Computed values

With DFT (r2SCAN), we obtain for HgIn2S4 thiospinel a modulus of rigidity of 23 GPa and a modulus of elasticity in tension of 62 GPa. With DFT (r2SCAN), we obtain for Sr3Al2N4 (Pnna) a modulus of rigidity of 49 GPa and a modulus of elasticity in tension of 126 GPa. With DFT (r2SCAN), we obtain for Sn3WO6 (R3) a modulus of rigidity of 19 GPa and a modulus of elasticity in tension of 46 GPa. With DFT (r2SCAN), we obtain for chalcopyrite CaGeN2 a modulus of rigidity of 55 GPa and a modulus of elasticity in tension of 144 GPa. Calculations on BiNi2InO6 (R3) with r2SCAN+U yield a modulus of rigidity of 75 GPa and a modulus of elasticity in tension of 194 GPa. With DFT (r2SCAN), we obtain for AgCuAl2S4 (I-4) a modulus of rigidity of 28 GPa and a modulus of elasticity in tension of 76 GPa. Calculations on BiSnTe3 (R3m) with r2SCAN+rVV10 yield a modulus of rigidity of 10 GPa and a modulus of elasticity in tension of 27 GPa. Calculations on Y3Ni4B4C3 (I4/mmm) with DFT (r2SCAN) yield a modulus of rigidity of 88 GPa and a modulus of elasticity in tension of 228 GPa. With DFT (r2SCAN), we obtain for Cs5K4Au (I4/mmm) a modulus of rigidity of 2 GPa and a modulus of elasticity in tension of 4 GPa. Calculations on Y2Fe2Si2C (C2/m) with DFT (PBEsol) yield a modulus of rigidity of 87 GPa and a modulus of elasticity in tension of 217 GPa. Calculations on ZnCo2S4 (Fd-3m) with r2SCAN+rVV10 yield a modulus of rigidity of 63 GPa and a modulus of elasticity in tension of 161 GPa. Calculations on Sn(PO4)F (Pnma) with DFT (r2SCAN) yield a modulus of rigidity of 42 GPa and a modulus of elasticity in tension of 105 GPa. Calculations on LiMg6 (P63/m) with DFT (r2SCAN) yield a modulus of rigidity of 26 GPa and a modulus of elasticity in tension of 63 GPa. With DFT (r2SCAN), we obtain for HfTe (P4/nmm) a modulus of rigidity of 28 GPa and a modulus of elasticity in tension of 70 GPa. Calculations on YHfPt6 (P4/mmm) with DFT (r2SCAN) yield a modulus of rigidity of 92 GPa and a modulus of elasticity in tension of 241 GPa. With DFT (r2SCAN), we obtain for Ni2CrSe4 (C2/m) a modulus of rigidity of 32 GPa and a modulus of elasticity in tension of 84 GPa. With DFT (r2SCAN), we obtain for Zr3GaC (Cmcm) a modulus of rigidity of 95 GPa and a modulus of elasticity in tension of 232 GPa. With DFT (PBEsol), we obtain for La3CoGa10 (Immm) a modulus of rigidity of 51 GPa and a modulus of elasticity in tension of 126 GPa. Calculations on Ca2LaRuO6 (P21) with DFT (r2SCAN) yield a modulus of rigidity of 62 GPa and a modulus of elasticity in tension of 161 GPa. With r2SCAN+U, we obtain for CuCo2O4 (I41/amd) a modulus of rigidity of 91 GPa and a modulus of elasticity in tension of 239 GPa. With DFT (r2SCAN), we obtain for Zr3Nb2Si3 (P63/mcm) a modulus of rigidity of 90 GPa and a modulus of elasticity in tension of 226 GPa. Calculations on VO (Pmmn) with DFT (r2SCAN) yield a modulus of rigidity of 99 GPa and a modulus of elasticity in tension of 252 GPa. Calculations on CeRh4Zn3 (R-3m) with DFT (r2SCAN) yield a modulus of rigidity of 40 GPa and a modulus of elasticity in tension of 111 GPa. With DFT (r2SCAN), we obtain for AgMg2AlTe4 (I-4) a modulus of rigidity of 15 GPa and a modulus of elasticity in tension of 40 GPa. When NbC (Fm-3m) is measured, the shear modulus is 198 GPa (room-temperature experiment of Brown et al. 1966) and the Young's modulus is 580 GPa. With DFT (r2SCAN), we obtain for rock-salt NbC a modulus of rigidity of 215 GPa and a modulus of elasticity in tension of 524 GPa. With r2SCAN+U, we obtain for ZnCoTe3O8 (C2) a modulus of rigidity of 25 GPa and a modulus of elasticity in tension of 64 GPa. In experiments on Ca5(PO4)3F (P63/m), the shear modulus is 46.6 GPa (fluorapatite, isotropic polycrystalline average) and the Young's modulus is 120 GPa (apatite, powder, natural mineral, isotropic compact, extrapolated from high pressure to full density, ultrasonic wave propagation). Calculations on fluorapatite (Ca5(PO4)3F) with DFT (r2SCAN) yield a modulus of rigidity of 45 GPa and a modulus of elasticity in tension of 116 GPa. Calculations on Tl3BS3 (P21/m) with r2SCAN+rVV10 yield a modulus of rigidity of 9 GPa and a modulus of elasticity in tension of 23 GPa. With DFT (r2SCAN), we obtain for HfCoSi (Pnma) a modulus of rigidity of 106 GPa and a modulus of elasticity in tension of 265 GPa. With r2SCAN+rVV10, we obtain for AcPd2Bi2 (P21/m) a modulus of rigidity of 23 GPa and a modulus of elasticity in tension of 63 GPa. Calculations on Ba3Pt7B2 (R-3m) with DFT (r2SCAN) yield a modulus of rigidity of 49 GPa and a modulus of elasticity in tension of 130 GPa. Calculations on 1T-SiTe2 (P-3m1) with r2SCAN+D4 yield a modulus of rigidity of 11 GPa and a modulus of elasticity in tension of 30 GPa.